Computed values

lanthanum nickel silicide (LaNiSi) (I4₁md, #109) / MACE-MPA-0 (machine-learned potential) / volume: 20.5 Å³/atom
tantalum molybdenum nitride (TaMoN₂) (P3̄m1, #164) / GGA-PBEsol / volume: 10.2 Å³/atom
gamma-copper monobromide (F4̄3m, #216), +3% biaxial strain in the (001) plane / GFN1-xTB (tight binding) / volume: 24.8 Å³/atom [lab value: unstrained CuBr (F-43m): volume = 23.09 Å³/atom (diffraction)]
strontium zirconium ruthenium oxide (Sr₂ZrRuO₆) (P4/mmm, #123), -1% uniaxial strain along [001] / GGA-PBEsol / volume: 12.9 Å³/atom
lead zirconium tin oxide (Pb₂ZrSnO₆) (Fm3̄m, #225) / PET-MAD-S 1.6 (machine-learned potential) / volume: 13.9 Å³/atom
indium lead telluride (InPb₄Te₅) (I4/mmm, #139), -3% uniaxial strain along [100] / MACE-MPA-0 (machine-learned potential) / volume: 34.3 Å³/atom
Ge3Si3N8 (P-6), -0.75% biaxial strain in the (0001) plane / GGA-PBEsol / volume: 11.4 Å³/atom
SnSi₂O₆ (C222, #21) / revPBE / volume: 16.6 Å³/atom
NaTi₂CAs (P4mm, #99) / GGA-PBEsol / volume: 19.0 Å³/atom
ordered Hg₀.₅Zn₀.₅S (P3m1, #156) / SevenNet-l3i5 (machine-learned potential) / volume: 23.5 Å³/atom
Ti4NbN5 (R-3m), -1.6% uniaxial strain along [0001] / PET-OMat-S (machine-learned potential) / volume: 9.8 Å³/atom
fcc titanium / GGA-PBEsol / volume: 16.6 Å³/atom [lab value: Ti (P63/mmc): volume = 17.66 Å³/atom (diffraction)]